Measurements on unstrained SiC (4H, P63mc) find a = 3.08 Å (may contain about 1 at% Al, X-ray diffraction). Measurements on unstrained SiC (mixed 4H and 6H, P63mc) find a density of 3.21 g/cm³ (ceramic, sintered with 1.5 wt% C added, about 0.6 wt% O in powder). According to PBE, 4H-carborundum (P6_3mc) ((0001) in-plane biaxial strain of +3%) has a lattice constant a of 3.187 Å, a lattice constant c of 10.07 Å, a density of 3.006 g/cm³, a mean distance to the nearest neighbour of 1.907 Å, a shortest distance from C to its first shell of neighbours of 1.903 Å and a longest distance from C to its first shell of neighbours of 1.941 Å.
According to MS2, Ga3InSSe3 (P3m1) has a mean electron mass of 0.18 electron masses.
According to rVV10, GeO2Sn (P4/nmm) ((001) in-plane biaxial strain of +0.75%) has a lowest optical phonon at the zone centre (negative if imaginary) of -81.74 cm⁻¹.
According to r²SCAN+D3(BJ), Cu2InAlSe4 (P-3m1) has a calculated band gap of 0.99 eV.
At the r2SCAN level, GeSi3Ti3W (Pm) ((001) in-plane biaxial strain of +2.4%) shows a density of states within about 0.2 eV of the Fermi level of 0.567 states/eV per atom, an energy relative to the unstrained cell of 10.35 meV/atom and a mean in-plane stress, positive in tension of 3.683 GPa.
According to r2SCAN, fluorite-type cobalt disilicide (Fm-3m) ((001) in-plane biaxial strain of -1%) has a density of states within about 0.2 eV of the Fermi level of 0.322 states/eV per atom, a mean Fermi velocity of 7.835 10⁵ m/s, an energy relative to the unstrained cell of 1.780 meV/atom and a mean in-plane stress, positive in tension of -2.323 GPa.
According to PBEsol, Li2NbO6Ta (R3) ((11-20) in-plane biaxial strain of -2.25%) has a lattice constant a of 5.070 Å, a lattice constant c of 13.48 Å, a density of 6.257 g/cm³, a mean distance to the nearest neighbour of 1.917 Å, a shortest distance from Nb to its first shell of neighbours of 1.885 Å and a longest distance from Nb to its first shell of neighbours of 2.091 Å.
According to PBE, scandium orthotantalate (P-4m2) has a volume of 10.8 Å³ per atom.
As measured, unstrained CaNi2P2 (I4/mmm) has a = 3.916, c = 9.363 Å. At the PBEsol level, CaNi2P2 (I4/mmm) (ε_[001] = +2.4%, uniaxial) shows a lattice constant a of 3.838 Å, a lattice constant c of 9.481 Å, a density of 5.218 g/cm³, a mean distance to the nearest neighbour of 2.401 Å, a shortest distance from Ca to its first shell of neighbours of 2.957 Å and a longest distance from Ca to its first shell of neighbours of 3.050 Å.
At the r2SCAN level, NaO4V2 (Fd-3m) shows a density of 4.042 g/cm³, a mean distance to the nearest neighbour of 2.006 Å, a lattice constant a of 8.530 Å and a mean distance from the Na site to its 4 nearest neighbours of 2.122 Å.
At the PBE level, Lu2Zn17 (R-3m) shows a calculated band gap of 0.00 eV.
According to rev-vdW-DF2, Pt3ReSSe7 (P3m1) has a volume of 20.6 Å³ per atom.
At the WC level, a nanosheet of SeTeW shows a calculated smallest direct gap of 1.499 eV.
According to PBE, Al2Ti (Fm-3m) (remark: without LO-TO splitting) has a top optical phonon of 316 cm⁻¹.
At the GFN1-xTB (tight binding) level, V6CN5 (P2/m) (-1% biaxial strain in the (001) plane) shows an energy relative to the unstrained cell of 0.730 meV/atom and a mean in-plane stress, positive in tension of -2.611 GPa.
According to PBE, a nanosheet of germanous oxide has an ionization potential of 5.65 eV.
At the SCAN level, Co6TaTi (P4/mmm) shows a density of states within about 0.2 eV of the Fermi level of 0.676 states/eV per atom.
At the PET-MAD-S 1.6 (machine-learned potential) level, AlN6Sc5 (P2/m) shows an energy of formation of -2.05 eV per atom.
According to PBEsol, Au3Pd5Sn8 (Pm) has a mean distance from the Pd site to its 8 nearest neighbours of 2.746 Å.
According to PET-OMAD-S (machine-learned potential), TaNbAsP (Imm2) (-1.2% biaxial strain in the (010) plane) has a volume of 16.1 Å³ per atom.
According to GLLB-SC, Cd4S3Se (P-43m) (+2% [110] uniaxial strain, lateral dimensions fixed) has a mean electron mass of 0.14 electron masses.
In experiments on Mo0.25W0.75S2 (alloy, P63/mmc), the band gap is 2.27 eV (1 layer, 300 K, scanning tunnelling spectroscopy). At the LDA level, W3MoS8 (P-6m2) (-1.2% uniaxial strain along [0001]) shows a calculated smallest direct gap of 1.485 eV.
At the MACE-MPA-0 (machine-learned potential) level, GaInO6Sc2 (R3) (ε_[11-20] = +2.4%, uniaxial) shows an energy relative to the unstrained cell of 4.189 meV/atom and a uniaxial stress, positive in tension of 4.813 GPa.
According to SevenNet-l3i5 (machine-learned potential), a nanosheet of GST-124 has a mean in-plane Young's modulus of the sheet of 52.20 N/m.